Tl2C6S (space group P-3m1); r²SCAN+rVV10; net magnetic moment μ 0.0 μ_B/atom
Ir-Sn compound IrSn4 (space group I4_1/acd); GGA-PBE; formation enthalpy -0.2 eV/atom
CaBeAsH (space group P3m1); r²SCAN+rVV10; net magnetic moment μ 0.0 μ_B/atom
spinel ZnIn2S4; GGA-PBE; atomic volume 22 Å³ per atom [measured: volume 21.21 Å³/atom (diffraction)]
barium manganese phosphide (BaMn2P2) (space group P-3m1); r²SCAN; atomic volume 23 Å³ per atom [measured: BaMn2P2 (I4/mmm): volume 21.29 Å³/atom (diffraction)]
K3Zn2GaSb3 (space group P31m); r²SCAN+rVV10; formation enthalpy -0.4 eV/atom
CsPbAsO4 (space group Pnma); HSEsol; net magnetic moment μ 0.0 μ_B/atom
BeCN2 (space group Cm); r²SCAN+rVV10; mass per unit volume 2.26 g/cc; E_compound − E_competing phases 45 meV atom⁻¹; E_coh 5.83 eV/atom
Lu6MoSb2 (space group P-62m); r²SCAN; atomic volume 26 Å³ per atom [measured: volume 25.83 Å³/atom (diffraction)]
KLaHg2O4 (space group C2/m); r²SCAN; mass per unit volume 6.50 g/cc; E_compound − E_competing phases -3 meV atom⁻¹; E_coh 3.85 eV/atom
NaZrO(PO4) (space group C2/c); r²SCAN+rVV10; atomic volume 13 Å³ per atom
rubidium molybdenum fluoride (RbMoF4) (space group C2); r²SCAN; net magnetic moment μ 0.0 μ_B/atom
molybdenum osmium silicide (MoOs3Si2) (space group P4/mmm); r²SCAN; formation enthalpy -0.3 eV/atom
Pd3Br2Cl4 (space group C2/m); HSE; calculated minimum vertical gap between the valence and conduction bands 2.26 eV
cesium beryllium chloride (CsBeCl3) (space group Pnma); r²SCAN+rVV10; calculated band-gap energy 6.5 eV
silver manganese fluoride (AgMnF4) (space group P-1); r²SCAN+U; net magnetic moment μ 0.0 μ_B/atom
ZrInGeTe (space group P4/nmm); r²SCAN; atomic volume 24 Å³ per atom
ReP (space group P213); r²SCAN; shear modulus 67 GPa; Young's modulus 180 GPa
Li3Mn2GeP (space group P4mm); r²SCAN; atomic volume 15 Å³ per atom
Co-Ni-Pt compound Co2NiPt (space group P4_2/mmc), transition: Curie; PBE force theorem; Curie–Weiss temperature from the magnetic force theorem 1286 K; magnon bandwidth from the magnetic force theorem 451 meV; force-theorem spin wave stiffness coefficient 723 meV Å²
cesium rubidium lutetium chloride (CsRb2LuCl6) (space group Fm-3m); r²SCAN0; atomic volume 39 Å³ per atom
K2PdBi2 (space group Cmcm); r²SCAN+rVV10; atomic volume 33 Å³ per atom
Nb7Co6 mu phase; GGA-PBE; formation enthalpy -0.2 eV/atom
Ba2SrI5Br (space group Pm); HSE; calculated band-gap energy 4.1 eV